Calculated properties

Calculations on YCuCoGe2 [I-4m2] with DFT (PBEsol) yield a magnetization M of 0.1 μB/atom. With r2SCAN meta-GGA, we obtain for B₄FeNi₇ [Cmm2] a magnetization M of 0.2 μB/atom. Calculations on L12 CrPt₃ [Pm3̄m] with r2SCAN meta-GGA yield a magnetization M of 0.8 μB/atom. Experiment gives CrPt3 (Pm-3m) a saturation moment per atom of 0.63 μB (spontaneous magnetization). With DFT (PBEsol), we obtain for AlC₃Cr₂Ta₂ [P6₃/mmc] a magnetization M of 0.2 μB/atom. With HISS, we obtain for NiPd₂Rh₇ [C2] ((001)-plane biaxial strain: +1.6%) a magnetization M of 1.2 μB/atom. With r2SCAN meta-GGA, we obtain for Mn2HfMoO8 [Cmmm] a magnetization M of 0.7 μB/atom. With PBEsol+SOC, we obtain for antiperovskite Co₄N a magnetization M of 1.2 μB/atom. Calculations on MnTe₄Ti [P3̄m1] ((0001)-plane biaxial strain: +3%) with HSE06 hybrid DFT yield a magnetization M of 0.5 μB/atom. With HSE06 hybrid DFT, we obtain for NiO₆Sr₂Ta [Fm3̄m] (alternating spin-up and spin-down (001) planes) a magnetization M of 0.0 μB/atom. With DFT (PBEsol), we obtain for CoFe₃Ni₈ [Cmmm] ((001)-plane biaxial strain: +0.5%) a magnetization M of 1.3 μB/atom. Calculations on LuNi₅ [P6/mmm] (uniaxial strain ∥ [0001]: +3%) with r2SCAN meta-GGA yield a magnetization M of 0.3 μB/atom. With r2SCAN meta-GGA, we obtain for CuH₄I₂O₄Pb₂ [P4mm] a magnetization M of 0.1 μB/atom. With BEEF-vdW, we obtain for Fe5Co2Ni [I4/mmm] (+2% biaxial strain in the (001) plane, other dimensions held) a magnetization M of 2.2 μB/atom. Calculations on Mg₄MnSe₄Te [I4̄] with DFT-LDA yield a magnetization M of 0.5 μB/atom. With PBEsol+SOC, we obtain for Mg2In3MnS8 [R-3m] (at 1.5 GPa) a magnetization M of 0.3 μB/atom. Calculations on Ta2VSnSe8 [P3m1] (-1% uniaxial strain along [11-20]) with HSE06 hybrid DFT yield a magnetization M of 0.1 μB/atom.